DFT results

Li12Sc4SO11 (Amm2) by GGA-PBEsol => density 2.401 g/cm³, average nearest-neighbor distance 1.947 angstrom, lattice constant a 3.521 angstrom, unit-cell parameter b 13.53 angstrom, c 13.68 angstrom, mean Sc-site bond distance (CN = 4) 2.072 angstrom
tetragonal rubidium zirconium iron arsenide RbZrFeAs$_2$ (I$\bar{4}$m2, No. 119), ferromagnetic (110) planes stacked antiferromagnetically by GGA-PBEsol => density 5.066 g/cm³, average nearest-neighbor distance 2.779 angstrom
L12 Co$_3$Ta, ε$_{biax}$ = -1.5% in the (110) plane by GGA-PBEsol => density 13.03 g/cm³, average nearest-neighbor distance 2.505 angstrom, shortest Ta–X distance (X in the first shell) 2.505 angstrom, longest Ta–X distance (X = first-shell neighbor) 2.569 angstrom, relative change in the (110) interplanar spacing 1.020 %; vs experiment: unstrained Co3Ta (α, Cu3Au type, Pm-3m): density 12.25 g/cm³ (X-ray density, metastable phase, X-ray diffraction)
Sr3Rh2O7 (I4/mmm) by GGA-PBEsol => density 6.256 g/cm³, average nearest-neighbor distance 2.106 angstrom, lattice constant a 3.885 angstrom, c 20.42 angstrom, mean Rh-site bond distance (CN = 6) 1.966 angstrom
hexagonal hafnium germanide Hf$_3$Ge$_2$ (P6$_3$/mmc, No. 194) by GGA-PBE => density 9.996 g/cm³, average nearest-neighbor distance 2.642 angstrom, lattice constant a 3.776 angstrom, c 18.32 angstrom, mean Ge-site bond distance (CN = 6) 2.663 angstrom
monoclinic scandium gallium aluminum nitride ScGa$_2$Al$_2$N$_5$ (Cm, No. 8) by GGA-PBE => density 5.314 g/cm³, average nearest-neighbor distance 2.059 angstrom
tetragonal CHfN$_2$Nb$_2$ (I4mm, No. 107) by GGA-PBE => density 9.870 g/cm³, average nearest-neighbor distance 2.201 angstrom, lattice constant a 3.158 angstrom, c 13.64 angstrom, mean Hf-site bond distance (CN = 6) 2.234 angstrom
NbW2MoSe8 (P3m1) by PBE+D3(BJ) => density 8.174 g/cm³, average nearest-neighbor distance 2.548 angstrom, lattice constant a 3.314 angstrom, c 25.38 angstrom, mean Mo-site bond distance (CN = 6) 2.534 angstrom
orthorhombic hafnium zirconium niobium oxide Hf$_2$ZrNbO$_8$ (Pmm2, No. 25) by GGA-PBE => density 8.276 g/cm³, average nearest-neighbor distance 2.067 angstrom, lattice constant a 3.595 angstrom, unit-cell parameter b 3.595 angstrom, c 10.39 angstrom, mean Nb-site bond distance (CN = 4) 2.047 angstrom
orthorhombic cadmium mercury zinc telluride CdHgZnTe$_3$ (Imm2, No. 44) by GGA-PBEsol => density 6.554 g/cm³, average nearest-neighbor distance 2.729 angstrom, lattice constant a 4.486 angstrom, unit-cell parameter b 4.493 angstrom, c 19.14 angstrom, mean Te-site bond distance (CN = 4) 2.755 angstrom
monoclinic Se$_4$SiTi (P2, No. 3) by GGA-PBE => density 2.928 g/cm³, average nearest-neighbor distance 2.320 angstrom, lattice constant a 7.130 angstrom, unit-cell parameter b 7.791 angstrom, c 12.00 angstrom, cell angle beta (conventional cell) 91.31 degrees
tetragonal intermetallic Ru$_2$PtNi$_9$ (P4/mmm, No. 123) by GGA-PBE => density 10.74 g/cm³, average nearest-neighbor distance 2.536 angstrom, lattice constant a 3.636 angstrom, c 10.82 angstrom, mean Ru-site bond distance (CN = 12) 2.551 angstrom
tetragonal manganese silicide Mn$_2$Si$_5$ (P4/mmm, No. 123) by GGA-PBE => density 4.370 g/cm³, average nearest-neighbor distance 2.373 angstrom, lattice constant a 2.734 angstrom, c 25.45 angstrom, mean first-shell distance ⟨R⟩ for the Mn site 2.454 angstrom
rutile MoO$_2$ (P4$_2$/mnm, No. 136) by GGA-PBEsol => density 6.295 g/cm³, average nearest-neighbor distance 1.992 angstrom, lattice constant a 4.620 angstrom, c 3.163 angstrom, mean Mo-site bond distance (CN = 6) 2.018 angstrom; vs experiment: a = 4.847, c = 2.814 Å (diffraction); MoO2 (distorted rutile, P21/c): density 6.47 g/cm³
rhombohedral Li$_2$NbO$_6$Sb (R$\bar{3}$, No. 148) by DFT-LDA => density 5.268 g/cm³, average nearest-neighbor distance 1.939 angstrom, lattice constant a 5.091 angstrom, c 13.67 angstrom, mean Sb-site bond distance (CN = 6) 1.977 angstrom
trigonal ordered Cd$_{0.5}$Zn$_{0.5}$O (P3m1, No. 156) by GGA-PBE => density 5.947 g/cm³, average nearest-neighbor distance 2.070 angstrom, lattice constant a 3.448 angstrom, c 11.38 angstrom, mean Cd-site bond distance (CN = 4) 2.199 angstrom
MoNiGeSi (P21/m) by GGA-PBE => density 7.288 g/cm³, average nearest-neighbor distance 2.357 angstrom, lattice constant a 5.719 angstrom, unit-cell parameter b 3.360 angstrom, c 6.056 angstrom, cell angle beta (conventional cell) 90.23 degrees
tetragonal strontium tin zirconium oxide SrSnZr$_2$O$_6$ (P4/mmm, No. 123) by GGA-PBEsol => density 5.706 g/cm³, average nearest-neighbor distance 2.234 angstrom, lattice constant a 4.131 angstrom, c 8.268 angstrom, mean Sr-site bond distance (CN = 12) 2.900 angstrom
SrCaSn2O6 (Pmma), Pmma order with 67% unlike pairs by r²SCAN => density 5.899 g/cm³, average nearest-neighbor distance 2.128 angstrom, lattice constant a 7.995 angstrom, unit-cell parameter b 5.689 angstrom, c 5.708 angstrom
tetragonal thallium gallium sulfide TlGaS$_2$ (I4/mcm, No. 140) by r²SCAN => density 5.852 g/cm³, average nearest-neighbor distance 2.509 angstrom, lattice constant a 7.858 angstrom, c 6.216 angstrom, mean S-site bond distance (CN = 2) 2.309 angstrom; vs experiment: TlGaS2 (C2/c): density 5.72 g/cm³ (single crystal, 293 K)
tetragonal aluminum cobalt indium nitride AlCo$_6$InN$_2$ (P4/mmm, No. 123) by GGA-PBEsol => density 8.333 g/cm³, average nearest-neighbor distance 2.016 angstrom, lattice constant a 3.730 angstrom, c 7.496 angstrom, mean Al-site bond distance (CN = 12) 2.584 angstrom
InAl2NAs2 (Imm2) by GGA-PBE => density 4.550 g/cm³, average nearest-neighbor distance 2.278 angstrom, lattice constant a 3.775 angstrom, unit-cell parameter b 3.966 angstrom, c 16.22 angstrom, mean N-site bond distance (CN = 4) 2.170 angstrom
rhombohedral ordered Na$_{0.25}$Li$_{1.75}$O (R$\bar{3}$m, No. 166) by GGA-PBE => density 1.438 g/cm³, average nearest-neighbor distance 1.840 angstrom, lattice constant a 5.962 angstrom, c 15.25 angstrom, mean Na-site bond distance (CN = 2) 2.161 angstrom
In (I41/amd) by DFT-LDA => density 7.471 g/cm³, average nearest-neighbor distance 3.000 angstrom, lattice constant a 5.805 angstrom, c 3.030 angstrom, mean In-site bond distance (CN = 6) 3.010 angstrom; vs experiment: In (distorted ccp, I4/mmm): density 7.31 g/cm³
PtNi (R-3m) by DFT-LDA => density 16.53 g/cm³, average nearest-neighbor distance 2.580 angstrom, lattice constant a 2.666 angstrom, c 12.43 angstrom, mean Pt-site bond distance (CN = 12) 2.623 angstrom
hexagonal titanium rhenium selenide TiReSe$_4$ (P$\bar{6}$m2, No. 187) by PBE+D3(BJ) => density 7.510 g/cm³, average nearest-neighbor distance 2.534 angstrom, lattice constant a 3.397 angstrom, c 12.17 angstrom, mean Ti-site bond distance (CN = 6) 2.546 angstrom
monoclinic tantalum vanadium selenide TaVSe$_5$ (Pm, No. 6), pressure: 9 GPa by DFT-LDA => density 8.156 g/cm³, average nearest-neighbor distance 2.400 angstrom, mean first-shell distance ⟨R⟩ for the Se site 2.482 angstrom
rock-salt RbI (Fm-3m) by GGA-PBE => density 3.354 g/cm³, average nearest-neighbor distance 3.746 angstrom, lattice constant a 7.492 angstrom, mean I-site bond distance (CN = 6) 3.746 angstrom; vs experiment: density 3.55 g/cm³ (NaCl type), a = 7.34 Å (rock-salt, 298 K, powder X-ray diffraction)
tetragonal lead hafnium titanium oxide Pb$_3$HfTi$_2$O$_9$ (P4mm, No. 99) by GGA-PBE => density 8.164 g/cm³, average nearest-neighbor distance 2.035 angstrom, lattice constant a 3.924 angstrom, mean Hf-site bond distance (CN = 5) 2.028 angstrom
tetragonal barium calcium titanium oxide BaCaTi$_2$O$_6$ (P4/mmm, No. 123) by GGA-PBE => density 4.974 g/cm³, average nearest-neighbor distance 2.118 angstrom, lattice constant a 3.952 angstrom, c 7.890 angstrom, mean Ba-site bond distance (CN = 12) 2.843 angstrom
Hf2TiNbO8 (P2/m) by GGA-PBE => density 7.179 g/cm³, average nearest-neighbor distance 2.030 angstrom, lattice constant a 4.810 angstrom, unit-cell parameter b 3.125 angstrom, c 9.629 angstrom, cell angle beta (conventional cell) 90.63 degrees
Hf2ZrWC4 (C2/m) by GGA-PBE => density 11.77 g/cm³, average nearest-neighbor distance 2.255 angstrom, lattice constant a 10.76 angstrom, unit-cell parameter b 3.236 angstrom, c 5.602 angstrom, cell angle beta (conventional cell) 100.1 degrees